formula & space group & case & theory & remark & result & experiment \\
\hline
orthorhombic Ti₂RuAl₅ & Cmmm, No. 65 & - & optB88-vdW & - & formation energy -0.47 eV atom⁻¹ & - \\
rhombohedral Mg₂Co₃Ga & R-3m, No. 166 & (0001) biaxial strain, ε = -1% & SevenNet-l3i5 (machine-learned potential) & - & lowest optical-branch frequency at the BZ center (negative for an imaginary mode) 97.63 cm^-1 & - \\
orthorhombic CoSi & Pnma, No. 62 & - & HSE06 & without LO-TO splitting & top zone-centre optical mode 439 cm^-1 & CoSi (B20 cubic, P213): highest zone-centre phonon = 423.4 cm⁻¹ (single crystal, 40 K, inelastic neutron scattering) \\
4H-Au & - & initial symmetry P63/mmc & rSCAN & - & mean atomic volume 17.6 A^3/atom & Au (Fm-3m): volume = 16.88 Å³/atom (293 K, diffraction) \\